Calculated properties

PET-OMat-S (machine-learned potential) run on AuCu₃Ge₄ [P2/m], under uniaxial strain of -1.5% in the [100] direction finished: V/N = 16.9 A^3/atom
PET-OMat-S (machine-learned potential) run on Li₂VO₃ [Cc] finished: V/N = 8.8 A^3/atom
GFN1-xTB (tight binding) run on MoTi₃V₂N₆ [Pmm2] (remark: doubtful: it relaxed to a cell whose proportions differ from the given one's by over 8%) finished: V/N = 8.3 A^3/atom
PET-OMat-S (machine-learned potential) run on Ge5Se4Te [C2/m], at 2 GPa finished: V/N = 22.8 A^3/atom
DFT (r2SCAN) run on BaAgAs [P6₃/mmc] finished: V/N = 27.8 A^3/atom; vs lab value: volume 27.32 Å³/atom (diffraction)
DFT (r2SCAN) run on inverse perovskite Ba₃PbO finished: V/N = 33.5 A^3/atom; vs lab value: volume 32.54 Å³/atom (diffraction)
DFT (PBEsol) run on Mo₅B₂Si [I4/mcm], under 5 GPa finished: V/N = 12.2 A^3/atom; vs lab value: Mo5B2Si (I4/mcm) at ambient pressure: volume 12.47 Å³/atom (diffraction)
MACE-MPA-0 (machine-learned potential) run on AgInCr4Se8 [F-43m], -0.75% biaxial strain in the (111) plane finished: V/N = 22.6 A^3/atom
PBEsol+U run on rhombohedral ferric fluoride [R-3c] finished: V/N = 12.1 A^3/atom; vs lab value: volume 12.98 Å³/atom (diffraction)
DFT (LDA) run on ordered Zr₀.₅Ti₀.₅NCl [Pmm2] finished: V/N = 17.1 A^3/atom
DFT (PBE) run on niccolite (nickel monoarsenide), ε_biax = -2% in the (0001) plane finished: V/N = 14.3 A^3/atom; vs lab value: unstrained NiAs (P63/mmc): volume 14.07 Å³/atom (diffraction)
DFT (LDA) run on NaNCO [R3m], under uniaxial strain of +1.6% in the [0001] direction finished: V/N = 12.9 A^3/atom; vs lab value: unstrained NaNCO (R3m): volume 13.93 Å³/atom (diffraction)
DFT (LDA) run on ordered Cs₀.₅Rb₁.₅HBr [I4/mmm] finished: V/N = 34.7 A^3/atom
DFT (PBEsol) run on MoAg [R-3m] finished: V/N = 15.8 A^3/atom
PET-OMAD-S (machine-learned potential) run on Ag₅AsBr₂ [R-3m], under 1.5 GPa finished: V/N = 21.4 A^3/atom
PET-MAD-S 1.6 (machine-learned potential) run on InGaTe₃ [P6₃/mmc] finished: V/N = 32.4 A^3/atom